First-principles data

Calculations on Pt5Fe4W [P4/mmm] with r²SCAN yield an atomic volume of 14 Å³/atom.

With r²SCAN, we obtain for Sc5MgAg3 [P63/mcm] an atomic volume of 21 Å³/atom.

With r²SCAN, we obtain for GaCuTi4C2 [P-6m2] an atomic volume of 13 Å³/atom.

With r²SCAN+rVV10, we obtain for C2H8AgClN2O4 [P21/c] an atomic volume of 9 Å³/atom. Experimentally, it has a volume of 9.78 Å³/atom (293 K, diffraction).

With r²SCAN, we obtain for Pd5Ba2As3 [Ibam] an atomic volume of 21 Å³/atom.

Calculations on Y10Si3Sb3 [P-62m] with r²SCAN yield an atomic volume of 26 Å³/atom.

With r²SCAN, we obtain for BaAuNpO6 [C2] an atomic volume of 17 Å³/atom.

Calculations on CuSr5 [Cm] with r²SCAN yield an atomic volume of 47 Å³/atom.

With r²SCAN, we obtain for Mn7Zr5 [P-1] an atomic volume of 18 Å³/atom.

Calculations on Co2La6C [C2/m] with r²SCAN+rVV10 yield an atomic volume of 29 Å³/atom.

With r²SCAN, we obtain for Al9NiCo2 [Immm] an atomic volume of 14 Å³/atom.

With r²SCAN, we obtain for Pd8Si2Te [C2/m] an atomic volume of 15 Å³/atom.

Calculations on Sr2CoCO3F5 [P21/c] with r²SCAN+U yield an atomic volume of 13 Å³/atom.

Calculations on Al3Zn2Y [C2/m] with r²SCAN yield an atomic volume of 18 Å³/atom.

With r²SCAN, we obtain for CsIOF4 [Pnma] an atomic volume of 21 Å³/atom. Experiment gives it a volume of 20.71 Å³/atom (diffraction).

With r²SCAN, we obtain for YSc2As3 [Immm] an atomic volume of 22 Å³/atom.

With r²SCAN+rVV10, we obtain for silver tungsten sulfide (Ag2WS4) [P-42m] an atomic volume of 26 Å³/atom.

With r²SCAN, we obtain for CaSc3(BO3)4 [R32] an atomic volume of 11 Å³/atom.

Calculations on Pd4Ti3 [I4/mmm] with r²SCAN yield an atomic volume of 16 Å³/atom.

Calculations on ZnCa2Ba [P4mm] with r²SCAN yield an atomic volume of 38 Å³/atom.

Calculations on Cd2ScPaO6 [R3] with r²SCAN yield an atomic volume of 14 Å³/atom.

Calculations on GaTa3 [Cmcm] with r²SCAN yield an atomic volume of 17 Å³/atom.

Calculations on MgAg5Cl12 [C2/m] with r²SCAN+rVV10 yield an atomic volume of 23 Å³/atom.

With r²SCAN, we obtain for Pt14MoV [P4/mmm] an atomic volume of 15 Å³/atom.

With r²SCAN+rVV10, we obtain for PbSr3S4 [Pmmm] an atomic volume of 27 Å³/atom.

With r²SCAN+rVV10, we obtain for AgBrF5 [P-1] an atomic volume of 15 Å³/atom.

Calculations on C12H7Cl4NO2S [P-1] with r²SCAN+rVV10 yield an atomic volume of 13 Å³/atom.

Calculations on Sn5Rh2 [C2/c] with r²SCAN yield an atomic volume of 22 Å³/atom.

Calculations on InCo3C [Pm-3m] with r²SCAN yield an atomic volume of 11 Å³/atom.

With r²SCAN, we obtain for GaZn2Hf2 [C2/m] an atomic volume of 17 Å³/atom.

With r²SCAN, we obtain for Ce2HSe2F [P-6m2] an atomic volume of 20 Å³/atom.

Calculations on Al3Ga2Ag2 [P-1] with r²SCAN yield an atomic volume of 17 Å³/atom.